Simulation summary

| crystal | space group | case | experimental value | method | result |
|---|---|---|---|---|---|
| MnP-type PdSi | - | (001) facet, d_slab = 9.2 Å | bulk PdSi (B31, Pnma): band gap 0 eV (a metal, no gap) | DFT-PBE | theoretical E_g 0.00 eV |
| Na2NbSbO6 | R3 | - | - | DFT-PBE | G_Hill 35.28 GPa; Hill Young's modulus E_H 91.36 GPa; highest Γ-point phonon frequency of the simulation cell 691.9 cm⁻¹; alloy formation enthalpy from the R-3 parent compounds NaNbO3 and NaSbO3 42.15 meV per atom; Poisson's ratio (Voigt–Reuss–Hill average) 0.295; isotropic aggregate V_P 5.260 km/s |
| AgSe | - | (110)-cut slab, thickness ~10 Å, Br replacing the outermost Se atoms | - | optB88-vdW | vacuum work function 6.09 eV |
| NbS2 | P63/mmc | - | - | PBE+D3(BJ) | mean atomic volume 18.1 A^3/atom |
| Ga2Al2PNSb2 | P2 | - | - | revPBE | DOS within ~0.4 eV of E_F 0.229 states/eV per atom |
| ordered Sc0.5Al0.5N | P3m1 | (11-20) facet, d_slab = 6.7 Å | - | DFT-r2SCAN | average nearest-neighbor distance 1.887 Å; film thickness t from the outermost nuclear positions 5.232 Å; shortest interatomic distance d_min 1.807 Å |
| Ta8N5 | P4/mmm | - | - | r²SCAN+rVV10 | DOS within ~0.4 eV of E_F 0.493 states/eV per atom |
| CuOsO3 | R-3c | - | - | DFT (LDA) | DOS within ~0.4 eV of E_F 0.700 states/eV per atom |
| Sc3In | Pm-3m | (111) surface, 10.3 Å film | - | DFT (LDA) | vacuum work function 3.96 eV |
| pyrite PdSe2 | - | (010) facet, d_slab = 12.7 Å | - | DFT-PBEsol | average nearest-neighbor distance 2.459 Å; film thickness t from the outermost nuclear positions 10.83 Å; shortest interatomic distance d_min 2.400 Å |
| ordered Sn0.5Ge0.25Si0.25 | P3m1 | Al_Ge (site 2 of 2), 1 in every 8 substituted | - | PET-OMAD-S (machine-learned potential) | substitution energy 0.40 eV |
| GeSi3 | Pmc21 | Ga substituting for Ge, 1 in 8 | - | GFN1-xTB (tight binding) | theoretical energy gap between occupied and unoccupied states 0.000 eV |
| Sc2AlN3 | I4/mmm | (110) facet, d_slab = 4.4 Å | - | MACE-MPA-0 (machine-learned potential) | γ_surf 0.92 J/m2 |
| epsilon-GaTe | P-6m2 | 2D form, 2-layer stack | GaTe (P63/mmc): smallest direct gap 1.45 eV (film, optical transmission) | HSE06@PBE | theoretical direct gap E_g,dir 1.818 eV |
| VTaC2 | P4/mmm | - | - | DFT-PBE | enthalpy of formation -0.52 eV atom⁻¹ |
| ordered Sn0.5Ge0.5Sb2Te4 | Cm | 2D form, 2-layer stack | - | PBE+D3(BJ) | energy of cleavage 0.52 J/m2 |